When Cu3PTe4 (space group Pmn21) is calculated with r2SCAN+rVV10, the formation energy from the elements is -0.01 eV per atom.

We ran r²SCAN on ZrB12 (zirconium dodecaboride) (space group Fm-3m) and found that its unscreened plasma energy of the conduction electrons is 6.63 eV, its lowest plasmon energy ħω_pl is 1.97 eV, its energy width of the transparent range above the plasmon is 0.00 eV, its localised surface plasmon Q factor (−ε1/ε2) for 633 nm light is 0.09, its solar-weighted absorptance of an optically thick sample is 42 % and its daylight transmittance of a 10 nm film is 61 %. Experimentally, it has a plasma energy of 5.5 eV (25 K, fit to reflectivity and ellipsometry).